Simulation summary

Al₃Pd₅ in Cmmm was studied in DFT-r2SCAN, where its mean atomic volume equals 14.3 Å³ per atom.

HfNi₄Si₄Ta in Cmmm (at 20 GPa) was studied in optPBE-vdW, where its mean atomic volume equals 12.3 Å³ per atom.

Within vdW-DF-C09, double perovskite Sr2AlTaO6 in Fm-3m (at 8 GPa) is found to have a mean atomic volume of 11.4 Å³ per atom.

Within rVV10, GaIn₃S₂Se₂ in R3m (+1.5% uniaxial strain along [11-20]) is found to have a mean atomic volume of 27.8 Å³ per atom.

Within DFT-PBEsol, AgGa₃Sc₂ in Pmm2 is found to have a mean atomic volume of 17.5 Å³ per atom.

MnO₇P₂Zn in C2 was studied in DFT-r2SCAN, where its mean atomic volume equals 11.1 Å³ per atom.

Within PET-MAD-S 1.6 (machine-learned potential), Be₂Nb in P6/mmm is found to have a mean atomic volume of 11.5 Å³ per atom.

When Cd2SnO4 (Pbam) is measured, the volume is 12.51 Å³/atom (diffraction). Within MACE-MPA-0 (machine-learned potential), orthorhombic dicadmium stannate is found to have a mean atomic volume of 13.2 Å³ per atom.